Ca2CdSbBi [Cmc2_1]
functional: PBEsol
frequency of the lowest Γ-point optical mode (negative values denote imaginary frequencies): 38.54 1/cm

Ru2Si [Fm-3m], at 8 GPa
functional: LDA
DOS within ~0.2 eV of E_F: 1.012 states/eV per atom
average Fermi velocity: 5.315 10⁵ m/s

GaB2 [P6/mmm]
functional: PBEsol
mass density: 5.448 g/cm3
⟨d_NN⟩: 1.998 angstrom
length of lattice vector a: 3.056 angstrom
unit cell dimension c: 3.442 angstrom
mean bond length between the Ga site and its 12 nearest neighbours: 2.465 angstrom

Ti3SO5 [P31m]
functional: SCAN+rVV10
E_f: -2.98 eV atom⁻¹

Ba2AgAsO6 [I4/m]
functional: SevenNet-l3i5 (machine-learned potential)
remark: doubtful: it relaxed to a cell whose proportions differ from the given one's by over 8%
mean atomic volume: 14.0 Å3/atom

BaMgZrSe4 [P4/nbm], +1.6% biaxial strain in the (001) plane
functional: r2SCAN
E_strain: 2.602 meV atom⁻¹
mean in-plane stress (negative in compression): 0.778 GPa

Nb2Mo2Se5Te3 [P3m1]
functional: N12-SX
magnetic moment per atom: 0.08 μ_B/atom

MgAg2SiSe2S2 [Pc]
functional: PBEsol
remark: doubtful
ε_∞ (isotropic average): 6.712
long-wavelength index of refraction (isotropic average): 2.591

anti-Ruddlesden-Popper Ca4Sb2O [I4/mmm]
functional: HSE06
mean atomic volume: 25.6 Å3/atom
observed: volume = 25.53 Å³/atom (diffraction)

TlCdRhI6 [P312]
functional: HSE06
length of lattice vector a: 7.398 angstrom
unit cell dimension c: 7.656 angstrom
mass density: 5.404 g/cm3
⟨d_NN⟩: 2.809 angstrom

SnSiO4 [I-4], uniaxial strain ε = -1.2% along [100]
functional: HSE06
calculated minimum direct band gap: 5.441 eV
E_strain: 0.525 meV atom⁻¹
σ (uniaxial, tension positive): -0.465 GPa

WRu3Al2 [P4/mmm], -2% equibiaxial strain in (100)
functional: r²SCAN+SOC
DOS within ~0.2 eV of E_F: 0.437 states/eV per atom
mean in-plane stress (negative in compression): -7.760 GPa

Zr2Ge [P4/nmm]
functional: LDA
mean atomic volume: 19.0 Å3/atom

BaCdSe2 [P6_3/mmc]
functional: SG4
frequency of the lowest Γ-point optical mode (negative values denote imaginary frequencies): 41.19 1/cm

TlSnGaF6 [P3]
functional: r²SCAN+rVV10
remark: without LO-TO splitting
top zone-centre optical mode: 554 1/cm

CaLa2Cu [P4mm]
functional: PET-MAD-S 1.6 (machine-learned potential)
E_f: -0.02 eV atom⁻¹

LuTeH [P-6m2]
functional: r²SCAN+D4
directional harmonic mean hole mass ⟨1/m_h*⟩⁻¹: 0.189 m_0

LaThN2I [P2_1/m], under 2 GPa pressure
functional: HSE06
calculated band-gap energy: 2.92 eV

Ni2AuCd [P4/mmm], uniaxial strain ε = -1% along [100]
functional: PBEsol
remark: without LO-TO splitting
top zone-centre optical mode: 232 1/cm

TiNb2Si2C5 [P3m1]
functional: r2SCAN
frequency of the lowest Γ-point optical mode (negative values denote imaginary frequencies): 57.37 1/cm

W2Ru3Ir3 [Amm2]
functional: PET-OMAD-S (machine-learned potential)
E_f: -0.27 eV atom⁻¹

ZrSi5N8 [R-3m]
functional: HSE06
calculated minimum direct band gap: 2.934 eV

B4NP2As [Cm]
functional: HSE06
calculated band-gap energy: 1.09 eV

Mg8Cu2AlZn [P422]
functional: PBEsol
mean atomic volume: 18.8 Å3/atom